With HSE06, we obtain for LaZnSi (P6_3/mmc) an average DOS within approximately ±0.2 eV of the Fermi level of 0.552 states/eV per atom, a Hill-averaged shear modulus GH of 63.13 GPa, a modulus of elasticity (Hill average) of 149.8 GPa, an elastic tensor component C11 of 180.4 GPa, an elastic tensor component C12 of 39.37 GPa and an elastic tensor component C13 of 41.00 GPa.
Calculations on Sr2Ta2O7 (C2/m) with HSE06 yield a mean bond length at the Ta site for 4-fold coordination of 1.879 Å.
Calculations on RbMg4PAs2 (P4/mmm) (using the CsMg4PAs2 cell parameters) with HSE06 yield a theoretical smallest valence-to-conduction band gap at the same k-point of 2.195 eV.
With r2SCAN+SOC, we obtain for Y2IrAgC (P4/mmm) a volume of 19.4 Å³/atom.
Calculations on In2Ga4P3Sb3 (P3m1) with PBEsol yield a volume of 26.0 Å³/atom.
With LDA, we obtain for CdZn5S4Se2 (P3m1) a theoretical band gap of 1.28 eV.
Calculations on SnGe3Si6 (R3m) (-1.2% biaxial strain in the (0001) plane) with PBEsol yield a lowest zone-center optical phonon frequency (negative if imaginary) of 45.79 1/cm.
Calculations on Pd7Cd (Fm-3m) (uniaxial strain ε = -2.4% along [110]) with r2SCAN yield an average DOS within approximately ±0.2 eV of the Fermi level of 1.333 states/eV per atom, a strain energy per atom of 4.313 meV/atom and a uniaxial stress (tension positive) of -4.065 GPa.
Calculations on ZnCd3Te3Se (R3m) with LDA yield a conduction-band effective mass of 0.04 m_0.
Calculations on Cs2RbKF4 (P2/m) with PBEsol+D3(BJ) yield a ΔHf of -2.76 eV per atom.
With r2SCAN, we obtain for Sc2GaAlN4 (C2/m) (8 GPa) a volume of 9.8 Å³/atom.
With rev-vdW-DF2, we obtain for CrB (Cmcm) an average DOS within approximately ±0.2 eV of the Fermi level of 0.684 states/eV per atom and a mean carrier speed at the Fermi energy of 3.310 10⁵ m/s.
With r2SCAN, we obtain for Na2InScSeS3 (Pm) (remark: without LO-TO splitting) a highest phonon wavenumber at q = 0 (without LO–TO splitting) of 310 1/cm.
Calculations on B19 TiAu ((001) plane strained biaxially by +1%) with r2SCAN+rVV10 yield a volume of 16.8 Å³/atom. Experiment gives unstrained TiAu (Pm-3m) a volume of 17.23 Å³/atom (diffraction).
With r2SCAN, we obtain for BaAl2S4 (I422) a ΔHf of -1.74 eV per atom.
Calculations on Ni4Cu3 (R3) (on the lattice of Pt4Cu3) with SevenNet-0 (machine-learned potential) (remark: without LO-TO splitting) yield a highest phonon wavenumber at q = 0 (without LO–TO splitting) of 134 1/cm.